In2GaP2As (P3m1); r2SCAN meta-GGA; calculated band-gap energy 0.40 eV
indium(II) sulfide (InS), two-dimensional crystal, biaxially strained in plane by -0.5%; HSE06@PBE; calculated band-gap energy 2.72 eV
Ta3Nb5N8 (P3m1), -1.5% biaxial strain in the (0001) plane; DFT (PBEsol); calculated band-gap energy 0.00 eV
tetragonal ordered Ti0.25Zr0.75O2 (#139), pressurized to 6 GPa; DFT-LDA; calculated band-gap energy 1.72 eV
monoclinic ZrNiGe2Si2 (#5), constrained to the TiNiGe2Si2 lattice; DFT-LDA; calculated band-gap energy 0.00 eV
hexagonal ordered Mo0.5W0.5Te2 (#187); HSEsol; calculated band-gap energy 1.15 eV
trigonal Hf2ZrMoN4 (#156), pressurized to 10 GPa; DFT (PBEsol); calculated band-gap energy 0.00 eV
monoclinic titanium orthosilicate (TiSiO4) (#5), biaxially strained by +1% in the (001) plane; HSE06+D3(BJ)-ATM; calculated band-gap energy 5.59 eV
trigonal ordered In0.25Ga0.75Te (#156), biaxially strained by +2% in the (0001) plane; DFT-LDA; calculated band-gap energy 0.00 eV
HfNI (R-3m); PBE+D3(BJ); calculated band-gap energy 0.94 eV
MgGe2O3 (P4mm); HSE06@PBE; calculated band-gap energy 1.83 eV
cubic Sr3CdF8 (#221); revPBE+D3(BJ); calculated band-gap energy 4.91 eV
NaCl-type strontium monotelluride, biaxially strained by -2.4% in the (111) plane; PBE0; calculated band-gap energy 2.88 eV [lab value: unstrained SrTe (Fm-3m): smallest direct gap 3.6 eV (optical spectroscopy)]
orthorhombic Zr2CN (#47), constrained to the Nb2CN lattice; DFT (PBE); calculated band-gap energy 0.00 eV
rhombohedral bismuth iron oxide (BiFeO3) (#161); WC (remark: not the ground state); calculated band-gap energy 0.00 eV
SiSn (Imm2); HSE06 hybrid DFT; calculated band-gap energy 0.26 eV
tetragonal SrCaIrO4 (#107); RPBE; calculated band-gap energy 0.00 eV
cubic cesium triiodogermanate (#221), constrained to the RbGeI3 lattice; HSE06 hybrid DFT; calculated band-gap energy 0.50 eV [lab value: unstrained CsGeI3 (perovskite): band gap 1.6 eV]
tungsten(IV) sulfide (WS2), two-dimensional crystal; HSE03; calculated band-gap energy 2.29 eV
trigonal SrGaGeH (#156), ε_biax = +2% in the (10-10) plane, all other strains zero; r2SCAN meta-GGA; calculated band-gap energy 0.71 eV
ordered In0.5Ga0.5Se, two-dimensional crystal; HSE06@PBE; calculated band-gap energy 2.44 eV
cubic ordered Ge2.5Si0.5N4 (#216), biaxially strained by +1% in the (111) plane; HSE06@PBE; calculated band-gap energy 2.89 eV
TaTi2C2Si (P-6m2), -0.8% uniaxial strain along [11-20]; DFT-LDA; calculated band-gap energy 0.00 eV
Sc2AgSn (F-43m), on the lattice of Li2AgSn; r2SCAN meta-GGA; calculated band-gap energy 0.00 eV
orthorhombic SnGeSi2O8 (#35), ε_biax = -3% in the (001) plane, all other strains zero; LAK; calculated band-gap energy 4.23 eV
Li3AlH6 (R-3), +1% uniaxial strain along [0001]; PBE+D3(BJ); calculated band-gap energy 3.61 eV
tetragonal SrSnZr2O6 (#123); HSE06@PBE; calculated band-gap energy 4.17 eV
L12 PdCu3 (#221), biaxially strained by -1.5% in the (001) plane; DFT (PBE); calculated band-gap energy 0.00 eV [lab value: unstrained PdCu3 (Fm-3m): band gap 0 eV (a metal, no gap)]
tetragonal anhydrous lithium hydroxide (LiOH) (#129), biaxially strained by -1% in the (001) plane; r2SCAN meta-GGA; calculated band-gap energy 4.99 eV
trigonal ordered Hf0.5Zr0.5S2 (#164), -1.6% uniaxial deformation along [1-100]; HSE06@PBE; calculated band-gap energy 1.59 eV
wurtzite zinc telluride (#186), -3% [0001] uniaxial strain, lateral dimensions fixed; HSE06@PBE; calculated band-gap energy 2.10 eV [lab value: ZnTe (P63mc): band gap 2.3 eV (nanostructure, micro-photoluminescence of single nanowires at room temperature)]
NiAuSn6Bi2 (C2), -1.5% biaxial strain in the (010) plane; DFT (PBE); calculated band-gap energy 0.00 eV